DFT-PBEsol gives N$_{2}$Sr$_{2}$Zn in I4/mmm a VRH shear modulus G of 37.46 GPa, an isotropic Young's modulus in the Voigt–Reuss–Hill (VRH) scheme of 95.84 GPa, an elastic stiffness coefficient c$_{11}$ of 126.7 GPa, an elastic stiffness coefficient c$_{12}$ of 35.00 GPa, an elastic stiffness coefficient c$_{13}$ of 38.47 GPa and an elastic stiffness coefficient c$_{33}$ of 183.0 GPa.
PET-OMAD-S (machine-learned potential) gives Al$_{5}$Mo in P6$_{3}$22 a VRH shear modulus G of 93.33 GPa, an isotropic Young's modulus in the Voigt–Reuss–Hill (VRH) scheme of 224.9 GPa, an elastic stiffness coefficient c$_{11}$ of 235.5 GPa, an elastic stiffness coefficient c$_{12}$ of 62.34 GPa, an elastic stiffness coefficient c$_{13}$ of 68.68 GPa and an elastic stiffness coefficient c$_{33}$ of 275.5 GPa.
DFT-PBEsol predicts that rock-salt rubidium chloride has a VRH shear modulus G of 8.41 GPa, an isotropic Young's modulus in the Voigt–Reuss–Hill (VRH) scheme of 21.60 GPa, an elastic stiffness coefficient c$_{11}$ of 39.32 GPa, an elastic stiffness coefficient c$_{12}$ of 5.39 GPa, an elastic stiffness coefficient c$_{44}$ of 5.04 GPa and a Voigt-Reuss-Hill Poisson ratio ν$_{VRH}$ of 0.284. Experimentally, RbCl (Fm-3m) has a shear modulus of 7.73 GPa (rock salt, 300 K, Hill average from single-crystal stiffnesses, ultrasonic pulse), a Young's modulus of 19 GPa (polycrystal, 298 K), a C11 of 36.5 GPa (rock-salt), a C12 of 6.15 GPa (NaCl structure, single crystal, 298 K, adiabatic, ultrasonic), a C44 of 4.68 GPa and a Poisson's ratio of 0.297 (rock salt, 295 K, Hill average from single-crystal stiffnesses, ultrasonic pulse).
PET-OMAD-S (machine-learned potential) predicts that CaAl2Si2-type As$_{2}$BaCd$_{2}$ has a VRH shear modulus G of 25.99 GPa, an isotropic Young's modulus in the Voigt–Reuss–Hill (VRH) scheme of 65.84 GPa, an elastic stiffness coefficient c$_{11}$ of 88.88 GPa, an elastic stiffness coefficient c$_{12}$ of 28.24 GPa, an elastic stiffness coefficient c$_{13}$ of 28.65 GPa and an elastic stiffness coefficient c$_{33}$ of 75.33 GPa.
Stillinger-Weber (force field) gives wurtzite cadmium sulfide a VRH shear modulus G of 41.72 GPa, an isotropic Young's modulus in the Voigt–Reuss–Hill (VRH) scheme of 101.9 GPa, an elastic stiffness coefficient c$_{11}$ of 118.8 GPa, an elastic stiffness coefficient c$_{12}$ of 34.38 GPa, an elastic stiffness coefficient c$_{13}$ of 30.00 GPa and an elastic stiffness coefficient c$_{33}$ of 123.2 GPa. In the lab, CdS (P63mc) shows a shear modulus of 15 GPa (hexagonal, polycrystal, 293 K), a Young's modulus of 42 GPa (hexagonal, polycrystal, 293 K), a C11 of 81.6 GPa (hexagonal, single crystal), a C12 of 55.4 GPa (greenockite, single crystal), a C13 of 45.67 GPa (wurtzite, single crystal, 300 K, adiabatic) and a C33 of 94.4 GPa.
DFT-PBEsol predicts that ordered Mg$_{2}$Sn$_{0.5}$Si$_{0.5}$ in P4/mmm has a VRH shear modulus G of 33.79 GPa, an isotropic Young's modulus in the Voigt–Reuss–Hill (VRH) scheme of 82.63 GPa, a highest Γ-point phonon frequency of the simulation cell of 311.6 cm⁻¹, a mixing enthalpy with respect to Fm$\bar{3}$m Mg$_{2}$Si and Fm$\bar{3}$m Mg$_{2}$Sn of 17.51 meV atom⁻¹, a Voigt-Reuss-Hill Poisson ratio ν$_{VRH}$ of 0.223 and a v$_{L}$ (polycrystal) of 5.707 km/s.
DFT-PBEsol predicts that β-mercury sulfide has a VRH shear modulus G of 15.88 GPa, an isotropic Young's modulus in the Voigt–Reuss–Hill (VRH) scheme of 43.79 GPa, an elastic stiffness coefficient c$_{11}$ of 71.15 GPa, an elastic stiffness coefficient c$_{12}$ of 54.71 GPa, an elastic stiffness coefficient c$_{44}$ of 24.63 GPa and a Voigt-Reuss-Hill Poisson ratio ν$_{VRH}$ of 0.379. When it is measured, the C11 is 81.3 GPa (β, 300 K), the C12 is 62.2 GPa (β, 300 K) and the C44 is 26.4 GPa (β, 300 K).
PET-OMAD-S (machine-learned potential) predicts that MgTe$_{3}$Zn$_{2}$ in P3m1 has a VRH shear modulus G of 17.95 GPa, an isotropic Young's modulus in the Voigt–Reuss–Hill (VRH) scheme of 47.28 GPa, an elastic stiffness coefficient c$_{11}$ of 70.69 GPa, an elastic stiffness coefficient c$_{12}$ of 29.97 GPa, an elastic stiffness coefficient c$_{13}$ of 26.78 GPa and an elastic stiffness coefficient c$_{33}$ of 78.74 GPa.
DFT-PBEsol gives B2AlN3 in I-4m2 a VRH shear modulus G of 222.0 GPa, an isotropic Young's modulus in the Voigt–Reuss–Hill (VRH) scheme of 535.0 GPa, an elastic stiffness coefficient c$_{11}$ of 671.6 GPa, an elastic stiffness coefficient c$_{12}$ of 40.21 GPa and an elastic stiffness coefficient c$_{13}$ of 173.4 GPa.
PET-OMat-S (machine-learned potential) gives BeCdSSe in P3m1 a VRH shear modulus G of 26.69 GPa, an isotropic Young's modulus in the Voigt–Reuss–Hill (VRH) scheme of 69.58 GPa, an elastic stiffness coefficient c$_{11}$ of 87.46 GPa, an elastic stiffness coefficient c$_{12}$ of 37.99 GPa, an elastic stiffness coefficient c$_{13}$ of 37.20 GPa and an elastic stiffness coefficient c$_{33}$ of 143.1 GPa.
SevenNet-0 (machine-learned potential) gives ordered Hf$_{0.25}$Zr$_{0.75}$N in P4/mmm a VRH shear modulus G of 99.88 GPa, an isotropic Young's modulus in the Voigt–Reuss–Hill (VRH) scheme of 266.4 GPa, an elastic stiffness coefficient c$_{11}$ of 392.1 GPa, an elastic stiffness coefficient c$_{12}$ of 241.5 GPa, an elastic stiffness coefficient c$_{13}$ of 167.0 GPa and an elastic stiffness coefficient c$_{33}$ of 468.7 GPa.
DFT-PBEsol gives B3 zinc oxide (biaxial ε$_{∥}$ = +0.75%, (001) plane) a VRH shear modulus G of 39.17 GPa, an isotropic Young's modulus in the Voigt–Reuss–Hill (VRH) scheme of 107.8 GPa, a total energy per atom referenced to zero strain of 0.262 meV atom⁻¹, a Voigt-Reuss-Hill Poisson ratio ν$_{VRH}$ of 0.376 and a v$_{L}$ (polycrystal) of 5.871 km/s. Experiment gives unstrained ZnO (P63mc) a Young's modulus of 129 GPa (approximate, value used for microwire) and a longitudinal speed of sound of 6350 m/s, or 6.35 km/s. Experiment gives unstrained ZnO (hexagonal, P63mc) a shear modulus of 45 GPa (polycrystal, 293 K). Experiment gives unstrained ZnO (wurtzite, P63mc) a Poisson's ratio of 0.357 (single crystal, 293 K, Hill average from single-crystal constants, ultrasonic pulse).
PET-OMat-S (machine-learned potential) gives AgCoCuMo in F$\bar{4}$3m a VRH shear modulus G of 34.68 GPa, an isotropic Young's modulus in the Voigt–Reuss–Hill (VRH) scheme of 97.39 GPa, an elastic stiffness coefficient c$_{11}$ of 244.6 GPa, an elastic stiffness coefficient c$_{12}$ of 101.2 GPa, an elastic stiffness coefficient c$_{13}$ of 162.1 GPa and an elastic stiffness coefficient c$_{33}$ of 184.1 GPa.
DFT (LDA) gives LaSnPb2 in P4/mmm a VRH shear modulus G of 28.81 GPa, an isotropic Young's modulus in the Voigt–Reuss–Hill (VRH) scheme of 74.98 GPa, a highest Γ-point phonon frequency of the simulation cell of 133.1 cm⁻¹, a mixing enthalpy with respect to Pm$\bar{3}$m LaPb$_{3}$ and Pm$\bar{3}$m LaSn$_{3}$ of 5.901 meV atom⁻¹, a Voigt-Reuss-Hill Poisson ratio ν$_{VRH}$ of 0.301 and a v$_{L}$ (polycrystal) of 3.155 km/s.
DFT (LDA) predicts that Al$_{2}$NP in P3m1 has a VRH shear modulus G of 59.20 GPa, an isotropic Young's modulus in the Voigt–Reuss–Hill (VRH) scheme of 153.0 GPa, an elastic stiffness coefficient c$_{11}$ of 197.7 GPa, an elastic stiffness coefficient c$_{12}$ of 81.88 GPa, an elastic stiffness coefficient c$_{13}$ of 71.37 GPa and an elastic stiffness coefficient c$_{33}$ of 264.4 GPa.
DFT-PBEsol predicts that zinc-blende gallium arsenide in F$\bar{4}$3m has a VRH shear modulus G of 42.90 GPa, an isotropic Young's modulus in the Voigt–Reuss–Hill (VRH) scheme of 106.6 GPa, an elastic stiffness coefficient c$_{11}$ of 108.8 GPa, an elastic stiffness coefficient c$_{12}$ of 49.30 GPa, an elastic stiffness coefficient c$_{44}$ of 54.80 GPa and a highest Γ-point phonon frequency of the simulation cell of 262.3 cm⁻¹. As measured, it has a shear modulus of 46.6 GPa, a Young's modulus of 123 GPa, a C11 of 118.8 GPa (single crystal, 293 K, ultrasonic), a C12 of 53.8 GPa (zincblende, 300 K, recommended value) and a C44 of 59.6 GPa (zincblende).